Simulation summary

Within PBEsol+D3(BJ), Bi3Sb [R3m] ((0001) biaxial strain, ε = +1%) (remark: without LO-TO splitting) is found to have a highest Γ-point phonon frequency of 130 1/cm.
Within DFT-LDA, wurtzite ZnS [P63mc] (remark: without LO-TO splitting) is found to have a highest Γ-point phonon frequency of 365 1/cm. Experimentally, ZnS (F-43m) has a highest zone-centre phonon of 277.5 cm⁻¹ (16 K, Raman scattering).
PbSi2N4 [Cc] was studied in DFT (PBE) (remark: without LO-TO splitting), where its highest Γ-point phonon frequency equals 975 1/cm.
Within vdW-DF, graphite (C) [P6_3/mmc] (+3% (0001) biaxial strain, out-of-plane dimension fixed) (remark: without LO-TO splitting) is found to have a highest Γ-point phonon frequency of 1337 1/cm. In the lab, unstrained C (graphite, P63/mmc) shows a highest zone-centre phonon of 1588 cm⁻¹ (E2u intralayer mode, IR active, infrared reflectance).
Within PET-OMAD-S (machine-learned potential), wurtzite ZnSe ((10-10) biaxial strain, ε = +1.2%) (remark: without LO-TO splitting) is found to have a highest Γ-point phonon frequency of 206 1/cm. When unstrained ZnSe (zinc blende, F-43m) is measured, the highest zone-centre phonon is 205 cm⁻¹ (powder, 300 K, Raman scattering).
Within PET-OMat-S+D3(BJ) (machine-learned potential), Sb2Se2Te [R-3m] ((0001) biaxial strain, ε = +1%) (remark: without LO-TO splitting) is found to have a highest Γ-point phonon frequency of 174 1/cm.
Within PET-OMat-S (machine-learned potential), K2LiFeH6 [P4/mmm] (remark: without LO-TO splitting) is found to have a highest Γ-point phonon frequency of 1650 1/cm.
Within Tersoff (force field), SiGe [P-6m2] (remark: without LO-TO splitting) is found to have a highest Γ-point phonon frequency of 502 1/cm. When Si0.5Ge0.5 (diamond-type random alloy, Fd-3m) is measured, the highest zone-centre phonon is 490 cm⁻¹ (film, 300 K, Raman scattering).
B2 CoAl (uniaxial strain ∥ [111]: +4.5%) was studied in EAM (force field) (remark: without LO-TO splitting), where its highest Γ-point phonon frequency equals 382 1/cm.
Within PET-MAD-S 1.6 (machine-learned potential), SnSiGe2 [I-42d] (+2% strain along [001], no Poisson relaxation) (remark: without LO-TO splitting) is found to have a highest Γ-point phonon frequency of 372 1/cm.
Y5AlP6 [P-6m2] was studied in PET-MAD-S 1.6+D3(BJ) (machine-learned potential) (remark: without LO-TO splitting), where its highest Γ-point phonon frequency equals 383 1/cm.
cubic double perovskite Ba2YNbO6 (in the Ba2ScNbO6 lattice) was studied in DFT (PBE) (remark: without LO-TO splitting), where its highest Γ-point phonon frequency equals 853 1/cm. As measured, unstrained Ba2YNbO6 (Fm-3m) has a highest zone-centre phonon of 806 cm⁻¹ (powder, Raman).
Within DFT (PBEsol), rutile TiO2 [P4_2/mnm] (remark: without LO-TO splitting) is found to have a highest Γ-point phonon frequency of 797 1/cm. Experiment gives it a highest zone-centre phonon of 828 cm⁻¹ (300 K, polarised Raman).
Within PET-OMat-S (machine-learned potential), CdZnO2 [R3m] (uniaxial strain ∥ [0001]: +2%) (remark: without LO-TO splitting) is found to have a highest Γ-point phonon frequency of 509 1/cm.
Within PET-OMat-S (machine-learned potential), Zn3InPAs2 [P-6m2] (remark: without LO-TO splitting) is found to have a highest Γ-point phonon frequency of 335 1/cm.
Within PET-MAD-S 1.6 (machine-learned potential), Ir2GaSb [P-6m2] (remark: without LO-TO splitting) is found to have a highest Γ-point phonon frequency of 189 1/cm.